{"compound": "B19 TiPt", "space_group": "Pmma", "method": "OFR2", "total magnetic moment per atom [Bohr magnetons per atom]": 0.0}
{"compound": "MnB4", "space_group": "P21/c", "method": "GGA-PBE", "total magnetic moment per atom [Bohr magnetons per atom]": 0.0}
{"compound": "monazite-type europium phosphate", "method": "GGA-PBE", "total magnetic moment per atom [Bohr magnetons per atom]": 1.0}
{"compound": "Heusler Ni2TiGa", "method": "LAK", "remark": "in its own antiferromagnetic order", "total magnetic moment per atom [Bohr magnetons per atom]": 0.0}
{"compound": "CeSi (cerium monosilicide)", "space_group": "Pnma", "method": "GGA-PBEsol", "total magnetic moment per atom [Bohr magnetons per atom]": 0.3, "experimental value": "saturation moment per atom 0.875 μB (orthorhombic FeB-type, single crystal)"}
{"compound": "Nd3Ni13B2", "space_group": "P6/mmm", "method": "r2SCAN0", "remark": "4f moments left out", "total magnetic moment per atom [Bohr magnetons per atom]": 0.0, "experimental value": "Nd3Ni13B2 (phase not stated): saturation moment per atom 0.381 μB (4.2 K, at 9 T)"}
{"compound": "scacchite (MnCl2)", "space_group": "R-3m", "method": "DFT-LDA", "remark": "in its own antiferromagnetic order", "total magnetic moment per atom [Bohr magnetons per atom]": 0.0}
{"compound": "GdVO4", "space_group": "I41/amd", "method": "PBE0", "remark": "in its own antiferromagnetic order", "total magnetic moment per atom [Bohr magnetons per atom]": 0.0}